First-principles data

Task: estimate the DFT (r2SCAN) result for AcBi12Sc11O36 (P1).
Answer: net spin moment 0.0 μ_B/atom

Q: What does DFT (r2SCAN) give for LiCo6Ni4 (P-3m1)?
A: The volume is 11 A^3/atom.

Q: What does DFT (r2SCAN) give for Fe3GaB4 (Pmmm)?
A: The largest atomic magnetic moment is 2.30 μ_B, the saturation magnetisation μ_0M_s is 0.92 T, the magnitude of the spin polarisation P at the Fermi energy is 2 % and the energy advantage of parallel spin alignment over the best alternative arrangement is 19 meV per magnetic atom.

Task: estimate the DFT (r2SCAN) result for Ti2AlSi3 (Amm2).
Answer: volume 15 A^3/atom

Q: What does r²SCAN+rVV10 give for the (112) facet of GaSn2Bi (I-42d)?
A: The E_surf is 0.6 J m-2.

Q: What does r²SCAN+rVV10 give for the (001) facet of NaSr4GaAs2Te3 (C2/c)?
A: The E_surf is 0.5 J m-2.

Q: What does r²SCAN+rVV10 give for Cu2MgSiSe3S (Pmn21)?
A: The calculated band gap is 1.6 eV.

Task: estimate the DFT (r2SCAN) result for the (10-11) facet of LaPdIn (P-62m).
Answer: E_surf 1.1 J m-2

Q: What does DFT (r2SCAN) give for Cr2Zr2TiO12 (Pbcn)?
A: The modulus of rigidity is 24 GPa and the elastic modulus is 59 GPa.

Task: estimate the DFT (r2SCAN) result for TlOCN (Ima2).
Answer: volume 18 A^3/atom

Q: What does G0W0 with spin-orbit coupling give for Cs2Na2SnSi11As10P2 (Pm)?
A: The calculated band gap is 2.3 eV.

Task: estimate the RPBE result for the (001) surface of TaAgAl (P2/m) (slab: large).
Answer: DFT-RPBE adsorption energy E_ads of O 2.23 eV

Task: estimate the a hybrid's calculation of manganese's light (HSE06 ΔSCF on r²SCAN+U's structure, scaled to measurement) result for Sr4Mg2WTeO12 (R-3) (remark: relaxed in a mixed state, so perhaps too high).
Answer: emission energy E_em of Mn²⁺ 1.56 eV

Task: estimate the DFT (r2SCAN) result for In2Al4O9 (P-3c1).
Answer: ΔE_f -2.7 eV per atom

Q: What does r²SCAN+rVV10 give for the (30-4) facet of ZnBe4Se5 (P21)?
A: The E_vac − E_VBM is 6.3 eV.

Q: What does r²SCAN+U give for ordered Na0.5Li0.5CaMnV2P3O12 (C2/m)?
A: The largest atomic magnetic moment is 4.16 μ_B, the saturation magnetisation μ_0M_s is 0.00 T and the energy advantage of parallel spin alignment over the best alternative arrangement is -27 meV per magnetic atom.

Q: What does the study of doping limits (r²SCAN, against HSE06's band edges) give for Sr2IrSbO6 (P21/c)?
A: The n-type pinning energy below the CBM is 0.99 eV.

Q: What does r²SCAN+rVV10 for the defects, against the other code's G0W0 band edges give for orthorhombic inverse perovskite Sr3SiO?
A: The p-type pinning energy E_pin(p) − E_VBM(G₀W₀) is -0.17 eV.

Q: What does DFT (r2SCAN) give for Ta (Cmmm)?
A: The net spin moment is 0.0 μ_B/atom.

Q: What does DFT (r2SCAN) give for SrRh (I41/amd) (remark: the magnetic order is undecided)?
A: The largest atomic magnetic moment is 0.28 μ_B, the saturation magnetisation μ_0M_s is 0.05 T, the magnitude of the spin polarisation P at the Fermi energy is 14 % and the energy advantage of parallel spin alignment over the best alternative arrangement is 1 meV per magnetic atom.

Task: estimate the DFT (r2SCAN) result for Al24GeSi5O48 (P2/m).
Answer: theoretical density 3.62 g/cm3 and atomization energy per atom 6.35 eV per atom

Q: What does hybrid DFT (HSE06) give for LiBiMg7Sn3O16 (P1)?
A: The calculated direct band gap is 3.35 eV.

Task: estimate the DFT (r2SCAN) result for RbAg3Au2 (P6/mmm).
Answer: volume 22 A^3/atom

Q: What does hybrid DFT (HSE06) give for Cs8NiPt3As8 (C2/m)?
A: The calculated band-gap energy (incl. SOC) is 1.50 eV, the theoretical density is 5.58 g/cm3 and the decomposition energy (negative if stable) is -2 meV per atom.

Task: estimate the r²SCAN+rVV10 result for Li3La2As3 (P63/mcm).
Answer: ΔE_f -1.2 eV per atom

Q: What does hybrid DFT (HSE06) give for (AsH3)(H2S)3(As4S4)4 (P1)?
A: The calculated direct band gap is 2.76 eV.

Q: What does HSE06 with spin-orbit coupling where it matters, averaged at 300 K, over all directions give for MgZnBe2Te4 (Pc) (carriers: holes)?
A: The average effective mass of holes with the HSE06 hybrid functional is 0.52 m0.

Q: What does DFT (r2SCAN) give for Nb7Pd4Pt12Au4 (C2/m)?
A: The net spin moment is 0.0 μ_B/atom.

Q: What does DFT (r2SCAN) give for Ga5As3Te3 (P31m)?
A: The modulus of rigidity is 31 GPa and the elastic modulus is 77 GPa.

Task: estimate the hybrid DFT (HSE06) result for MgZn2O3 (Cmc21).
Answer: calculated band gap 3.5 eV
Experiment gives MgZn2O3 (alloy, P63mc) a band gap of 3.99 eV (film, optical transmission).

Q: What does DFT (r2SCAN) give for the (0001) facet of KPa2P3 (P-3m1) (alt. termination)?
A: The E_surf is 0.8 J m-2.

Task: estimate the r²SCAN+rVV10 result for KAlTe2 (C2/c).
Answer: volume 35 A^3/atom